DFT results

PET-OMat-S (machine-learned potential) predicts that Ru4GeSi (P-6) (remark: without LO-TO splitting) has a highest-frequency Γ mode without LO–TO splitting of 438 1/cm.

SevenNet-l3i5 (machine-learned potential) predicts that a 2D sheet of tungsten diselenide (biaxial in-plane strain ε = +1%) (remark: without LO-TO splitting) has a highest-frequency Γ mode without LO–TO splitting of 290 1/cm.

PET-OMat-S (machine-learned potential) gives Mn5Co4Pt (P4/mmm) (remark: without LO-TO splitting) a highest-frequency Γ mode without LO–TO splitting of 302 1/cm.

When ZrO2 (monoclinic, P21/c) is measured, the highest zone-centre phonon is 753 cm⁻¹ (powder, Raman spectroscopy). PBEsol gives ZrO2 (Pnma) (remark: without LO-TO splitting) a highest-frequency Γ mode without LO–TO splitting of 943 1/cm.

MACE-MPA-0 (machine-learned potential) gives Sb2GaAlN4 (P3m1) (remark: without LO-TO splitting) a highest-frequency Γ mode without LO–TO splitting of 624 1/cm.

When SiC (3-layer polytype, F-43m) is measured, the highest zone-centre phonon is 795 cm⁻¹ (Raman). GFN1-xTB (tight binding) gives silicon carbide (P3m1) (remark: without LO-TO splitting) a highest-frequency Γ mode without LO–TO splitting of 830 1/cm.

PBEsol gives ZnGa6SiN8 (P-42m) (remark: without LO-TO splitting) a highest-frequency Γ mode without LO–TO splitting of 800 1/cm.

As measured, CdS (F-43m) has a highest zone-centre phonon of 246 cm⁻¹ (film, 4.1 nm, 100 K, in situ resonant Raman). PBE predicts that hawleyite (cadmium sulfide) (remark: without LO-TO splitting) has a highest-frequency Γ mode without LO–TO splitting of 216 1/cm.